First-principles data

BEEF-vdW gives monoclinic Rb2K2AuBr2Cl in P2/m (+1.2% biaxial strain in the (001) plane) a calculated minimum vertical band gap of 3.329 eV.
PET-OMat-S (machine-learned potential) predicts that rhombohedral Co3Zn in R-3m has a C44 of 55.93 GPa, a ν_VRH of 0.305, a vL (polycrystal) of 5.234 km/s, a shear sound speed (polycrystalline) of 2.773 km/s and a θD^el of 408.4 K.
BLYP gives monoclinic Mg4SSe2Te in C2 a cell volume per atom of 28.4 A^3/atom.
r2SCAN+D3(BJ) gives triclinic C3H5NO2 in P-1 a formation energy of -0.50 eV per atom.
PBEsol predicts that tetragonal Au2CuIn in P4/mmm has a calculated energy band gap of 0.00 eV.
evGW0@r2SCAN gives rhombohedral BaLi4Sb2 in R-3m a photon energy at which the absorption coefficient reaches 10 μm⁻¹ of 2.295 eV, a spectral reflectance at 589 nm of 31.61 %, a n(589 nm) of 3.567, an extinction coefficient at 589 nm of 0.058, a n(193 nm) of 1.077 and an extinction coefficient at 193 nm of 2.112.
PBEsol predicts that orthorhombic Ni3Se in Cmcm has a formation energy of 0.00 eV per atom.
HSE06 predicts that rhombohedral K4CdCl6 in R-3c (+1.5% biaxial strain in the (0001) plane) has a unit-cell parameter a of 12.43 Å, a unit cell dimension c of 14.91 Å, a mass density of 2.405 g/cc, a mean NN distance of 2.865 Å, a smallest first-neighbour distance of cadmium of 2.661 Å and a largest Cd–ligand distance in the first coordination shell of 2.661 Å. As measured, unstrained K4CdCl6 (R-3c) has a = 12.092, c = 14.809 Å (diffraction) and a density of 2.655 g/cm³ (single crystal, 293 K, flotation).
PBEsol predicts that tetragonal TiCo4Ge3 in I4/mmm (at 9 GPa) has a cell volume per atom of 11.4 A^3/atom.
PBEsol+DMFT gives tetragonal Zr2MoSi2 in P4/mbm (+5.4% shear strain between [110] and [001]) a long-time d-shell moment in the paramagnet (maximum over sites) of 0.098 Bohr magnetons, a largest instantaneous d-shell magnetic moment of 1.745 Bohr magnetons and a m*/m_band of 1.061.
rev-vdW-DF2 predicts that monoclinic H2MnO2 in C2/m (-3% biaxial strain in the (001) plane, other dimensions held) has a mean NN distance of 1.216 Å, a smallest first-neighbour distance of hydrogen of 0.980 Å and a largest H–ligand distance in the first coordination shell of 0.980 Å.
r2SCAN+SOC gives tetragonal NpAsS in P4/nmm (+1% biaxial strain in the (001) plane) a net magnetic moment μ of 1.19 μB/atom.
HSE06 gives IrRuNiSi3 in Pm a cell volume per atom of 12.6 A^3/atom.
vdW-DF3-opt2 predicts that θ-TaN in P-6m2 (-2.4% biaxial strain in the (10-10) plane) has a DOS near EF (about ±0.2 eV) of 0.035 states/eV per atom, an elastic strain energy of 32.70 meV/atom and a mean biaxial stress (tension positive) of -21.05 GPa.
PET-OMat-S (machine-learned potential) predicts that orthorhombic VGeO4 in Pmmm has a cell volume per atom of 10.0 A^3/atom.
PBEsol predicts that tetragonal Mo3Cr2 in P4/mmm (+1.2% uniaxial strain along [001]) has a DOS near EF (about ±0.2 eV) of 0.657 states/eV per atom, an elastic strain energy of 2.177 meV/atom and a stress along the uniaxial loading direction (positive for tension) of 4.510 GPa.
MACE-MPA-0 (machine-learned potential) predicts that ScIn2AlN4 in I4/mmm has a formation energy of -0.53 eV per atom.
MS-PBEl predicts that SrAuSn2 in Cmcm has a DOS near EF (about ±0.2 eV) of 0.341 states/eV per atom.
r2SCAN gives monoclinic Mn2VS4 in C2/m (remark: doubtful) a formation energy of -1.05 eV per atom.
PBEsol predicts that rhombohedral AgPO3 in R-3 has a GH of 52.15 GPa, an E_Hill of 139.7 GPa, a C11 of 347.9 GPa, a C12 of 129.1 GPa and a C13 of 62.51 GPa.
LDA predicts that orthorhombic HfZr2Ni4Ge4 in Immm has a DOS near EF (about ±0.4 eV) of 0.444 states/eV per atom.
r2SCAN+D3(BJ) predicts that C5H9F4Hg2NO2 in P1 has a calculated minimum vertical band gap of 2.817 eV.
PET-OMAD-S (machine-learned potential) predicts that tetragonal Zn2InP2 in I4/mmm has a cell volume per atom of 18.2 A^3/atom.
r2SCAN gives trigonal Pt3Ni4Ge4 in P3m1 (+2.4% uniaxial strain along [0001], other dimensions held) a mean NN distance of 2.409 Å, a smallest first-neighbour distance of platinum of 2.440 Å and a largest Pt–ligand distance in the first coordination shell of 2.969 Å.